Computed values

Compound & Space group & System & Theory & Remark & Result & expt. \\
\hline
hexagonal UCoGa & P-62m & - & r2SCAN & doubtful & transverse speed of sound in a polycrystal 2.074 km/s; elastic Debye temperature 270.6 K & - \\
rhombohedral Pd$_{2}$NiIn$_{4}$ & R-3m & - & SevenNet-l3i5 (machine-learned potential) & - & lowest optical phonon at the zone centre (negative if imaginary) 58.12 cm⁻¹ & - \\
rhombohedral Y$_{6}$WO$_{12}$ & R-3 & uniaxial strain ε = -1% along [0001] & MACE-MPA-0 (machine-learned potential) & - & volume 14 Å³ per atom & unstrained Y6WO12 (R-3): volume = 13.45 Å³/atom (diffraction) \\
trigonal Sn$_{3}$TeS$_{3}$Se$_{2}$ & P3m1 & cell parameters taken from Pt$_{3}$TeS$_{3}$Se$_{2}$ & MVS & - & density of states within about 0.2 eV of the Fermi level 0.052 states/eV per atom & - \\
trigonal Fe$_{7}$Al$_{2}$ & P-3m1 & - & PET-OMat-S (machine-learned potential) & - & formation energy -0.2 eV per atom & - \\
UCu2P2 & P-3m1 & +0.75% biaxial strain in the (10-10) plane & PBEsol+SOC & - & magnetic moment 0.4 μB per atom & - \\
orthorhombic Co$_{5}$NiAl$_{6}$ & Cmmm & - & PBEsol & - & volume 11 Å³ per atom & - \\
tetragonal Pu$_{2}$Pt$_{2}$Ge & P4/mbm & - & PBEsol & not the ground state & elastic constant C13 111.3 GPa; elastic constant C33 164.9 GPa; elastic constant C44 46.09 GPa; largest spin moment on one atom 4.616 μB; Poisson's ratio (Hill average) 0.375; longitudinal speed of sound in a polycrystal 3.265 km/s & - \\
tetragonal Y$_{4}$BiS$_{3}$ & I4/mmm & - & vdW-DF3-opt1 & - & formation energy -1.8 eV per atom & - \\
V2PdAsS4 & P312 & - & r2SCAN & - & density of states within about 0.4 eV of the Fermi level 0.455 states/eV per atom & - \\
rhombohedral Co$_{4}$Pd & R-3m & FM state & optB88-vdW & - & magnetic moment 1.4 μB per atom & - \\
Mo3W3Si2 & R32 & - & r2SCAN & - & lattice constant a 6.928 Å; lattice constant c 8.484 Å; density 12.65 g/cm³; mean distance to the nearest neighbour 2.520 Å; shortest distance from W to its first shell of neighbours 2.449 Å; longest distance from W to its first shell of neighbours 3.009 Å & - \\
tetragonal Fe$_{4}$IrCoSi$_{2}$ & P-4m2 & - & SevenNet-l3i5 (machine-learned potential) & - & elastic constant C44 109.9 GPa; Poisson's ratio (Hill average) 0.411; longitudinal speed of sound in a polycrystal 5.976 km/s; transverse speed of sound in a polycrystal 2.322 km/s; elastic Debye temperature 347.4 K & - \\
YAu3O6 & P-1 & on the lattice of ScAu3O6 & PBEsol & - & calculated smallest direct gap 1.286 eV & - \\
D019 Fe$_{3}$Ga & - & [0001] axis strained by +2%, remaining dimensions unchanged & PBEsol & - & magnetic moment 1.6 μB per atom & - \\
rhombohedral BeMg$_{3}$S$_{2}$Se$_{2}$ & R3m & - & r2SCAN & - & volume 22 Å³ per atom & - \\
tetragonal Hf$_{2}$IrPtCu$_{2}$Al$_{2}$ & P-4m2 & - & optB88-vdW & - & volume 16 Å³ per atom & - \\
trigonal Mn$_{6}$CN$_{2}$ & P-31m & - & r2SCAN & - & magnetic moment 1.7 μB per atom & - \\
Ni2TaAl & P4/mmm & - & PBEsol & - & bulk modulus 199 GPa & - \\
tetragonal MnNi$_{2}$As & P4/mmm & (001)-plane biaxial strain: -2.4% & PBEsol+DMFT & - & largest lasting moment of a d shell in the paramagnet 2.647 μB; largest instantaneous moment of a d shell 3.026 μB & - \\
monoclinic ordered Hf$_{1.5}$Zr$_{0.5}$Ni$_{2}$GaSb & C2 & uniaxial strain ε = +1.2% along [001] & HSE06 & - & lattice constant a 8.459 Å; lattice constant b 11.86 Å; lattice constant c 6.026 Å; density 9.738 g/cm³; mean distance to the nearest neighbour 2.550 Å; shortest distance from Sb to its first shell of neighbours 2.567 Å & - \\
tetragonal Ta$_{3}$Al & P4/mmm & - & r2SCAN & doubtful & mean Fermi velocity 3.700 10⁵ m/s & - \\
orthorhombic Lu$_{2}$Cu$_{2}$SrPbSe$_{6}$ & Amm2 & - & PBEsol & - & calculated band gap 1.2 eV & - \\
cubic Pd$_{3}$In$_{7}$ & Im-3m & uniaxial strain ε = -1.2% along [001] & PBEsol & - & energy relative to the unstrained cell 0.994 meV/atom; uniaxial stress, positive in tension -1.332 GPa & - \\
trigonal Ca$_{2}$AsI & P3m1 & - & r2SCAN & - & electron effective mass 0.76 electron masses & - \\
monoclinic ordered GaAsSe$_{1.5}$Te$_{1.5}$ & P2/m & cell parameters taken from Ga$_{2}$Sb$_{2}$Se$_{3}$Te$_{3}$ & HSE06+D3(BJ) & - & calculated band gap 0.0 eV & - \\
PbCdSn2Se4 & P2/m & - & HSE06 & - & volume 27 Å³ per atom & - \\
tetragonal Ir$_{5}$CoAl$_{4}$ & P4/mmm & (001)-plane biaxial strain: +1% & PBEsol & - & magnetic moment 0.3 μB per atom & - \\
Bi2Te3 & Fdd2 & +2% biaxial strain in the (100) plane & HSE12 & - & calculated smallest direct gap 1.025 eV & unstrained Bi2Te3 (R-3m): smallest direct gap = 0.18 eV \\
Mg3Hg2S4Te & Imm2 & - & WC & doubtful: it includes the strain energy of another functional's geometry & formation energy -1.0 eV per atom & - \\
tetragonal BaVCoP$_{2}$ & I-4m2 & pressure: 1.5 GPa & r2SCAN & - & volume 19 Å³ per atom & - \\
triclinic C$_{28}$H$_{24}$N$_{2}$O$_{4}$S$_{4}$ & P-1 & pressure: 0.5 GPa & r²SCAN+D3(BJ) & - & lowest optical phonon at the zone centre (negative if imaginary) 48.89 cm⁻¹ & - \\